Computed values

Sn3Hf3N8 (Imm2), with the lattice vectors of Sn3Ge3N8 / PBEsol / calculated band gap Eg: 1.81 eV
La4N2Te3 (Pnnm) / HSE06 / calculated band gap Eg: 1.30 eV
HfZrS2Se2 (Pm), +0.8% uniaxial strain along [010] / GW (G0W0@PBE) / calculated band gap Eg: 1.08 eV
rock-salt gallium(III) arsenide (Fm-3m) / SevenNet-0 (machine-learned potential) / cell volume per atom: 19.2 Å3/atom [experiment: GaAs (F-43m): volume = 22.59 Å³/atom (diffraction)]
rock-salt cadmium(II) sulfide, initial structure: rock salt / rSCAN (remark: doubtful: it includes the strain energy of another functional's geometry) / relative energy vs. the sphalerite-type polymorph: 90.22 meV atom⁻¹
MgGeZnO3 (P3m1) / PBEsol (remark: without LO-TO splitting) / maximum zone-center phonon frequency (no LO-TO splitting): 565 cm-1
Ba4PbHf5O15 (P4/mmm) / MACE-MPA-0 (machine-learned potential) (remark: without LO-TO splitting) / maximum zone-center phonon frequency (no LO-TO splitting): 740 cm-1
Ag4CuNiSn2 (Pmm2) / MACE-MPA-0 (machine-learned potential) (remark: without LO-TO splitting) / maximum zone-center phonon frequency (no LO-TO splitting): 160 cm-1